Task: estimate the rVV10 result for In2AlGaP3As (Cm, no. 8) ((010) in-plane biaxial strain of +0.5%).
Answer: calculated energy band gap 0.7 eV

Q: What does GGA-PBEsol give for Cs6OS2 (P-3m1, no. 164)?
A: The B0 is 19 GPa.

Q: What does HSEsol give for InGa4PBi4 (R3m, no. 160) (same cell size and shape as InGa4PSb4)?
A: The density of states within about 0.2 eV of the Fermi energy is 0.067 states/eV per atom.

Task: estimate the GGA-PBEsol result for W2IrPt (Cmmm, no. 65).
Answer: calculated energy band gap 0.0 eV

Task: estimate the SOGGA result for SnTi3C2Ge2 (Pmm2).
Answer: density of states within about 0.2 eV of the Fermi energy 0.742 states/eV per atom

Task: estimate the HSE06+D3(BJ) result for HfZrS2Te2 (Cm, no. 8) ((100) in-plane biaxial strain of -1%).
Answer: cell volume per atom 25 Å³ per atom

Experimentally, SiC (6H, P63mc) has a thermal conductivity of 4.9 W/(cm K), or 490 W/(m K) (298 K). Experimentally, SiC (hexagonal α, P63mc) has a thermal conductivity of 490 W/(m K) (single crystal, in the basal plane, 298 K).
Q: What does rev-vdW-DF2 give for carborundum (P-6m2, no. 187)?
A: The lowest zone-center optical phonon frequency (negative if imaginary) is 65.43 cm^-1, the directionally averaged lattice thermal conductivity κL at room temperature is 75.25 W/m-K, the lattice thermal conductivity κ⊥ (normal to c) at room temperature is 110.5 W/m-K and the average lattice thermal conductivity of the isotopically pure crystal at room temperature is 76.92 W/m-K.

Q: What does HISS give for InAl3Sb2As2 (Amm2, no. 38)?
A: The lowest zone-center optical phonon frequency (negative if imaginary) is 47.48 cm^-1.

Task: estimate the GGA-PBEsol result for LiGeN (P63mc, no. 186).
Answer: cell volume per atom 12 Å³ per atom

Q: What does SevenNet-0 (machine-learned potential) give for RbTlIn2Cl4 (P2/m)?
A: The ΔEf is -1.2 eV atom⁻¹.

Q: What does r²SCAN give for Nb2VC3 (P4/mmm)?
A: The crystal density is 7.127 g/cm3, the average nearest-neighbor distance is 2.146 Å, the a-axis lattice constant is 3.112 Å, the lattice constant c is 13.12 Å and the avg. NN distance at the Nb site (6 neighbors) is 2.203 Å.

When IrGa (Pm-3m) is measured, the formation enthalpy is -86.6 kJ/mol (give or take 0.019, by direct synthesis calorimetry).
Q: What does GGA-PBEsol give for IrGa (Pnma, no. 62)?
A: The ΔEf is -0.3 eV atom⁻¹.

Task: estimate the GGA-PBEsol result for RbAuF6 (R-3, no. 148).
Answer: cell volume per atom 16 Å³ per atom

Task: estimate the r²SCAN result for Pd10CoNi (I4/mmm) (remark: without LO-TO splitting).
Answer: highest phonon wavenumber at q = 0 (without LO–TO splitting) 246 cm^-1

Task: estimate the r²SCAN result for ordered Mg0.5Cd0.5Sc (Fm-3m, no. 225) (same cell size and shape as MgSc2In).
Answer: density of states within about 0.2 eV of the Fermi energy 0.971 states/eV per atom, mean Fermi velocity ⟨vF⟩ 2.619 10⁵ m/s, isotropically averaged Drude plasma energy 2.816 eV and direction-averaged resistivity scaling figure of merit (ρ0λ) 18.58 10⁻¹⁶ Ω m²

Q: What does r²SCAN give for GaAlN2 (I-42d) (-0.75% biaxial strain in the (001) plane)?
A: The lowest zone-center optical phonon frequency (negative if imaginary) is 217.6 cm^-1, the directionally averaged lattice thermal conductivity κL at room temperature is 102.8 W/m-K, the lattice thermal conductivity κ⊥ (normal to c) at room temperature is 100.3 W/m-K, the κL,c(300 K) is 107.9 W/m-K and the average lattice thermal conductivity of the isotopically pure crystal at room temperature is 108.6 W/m-K.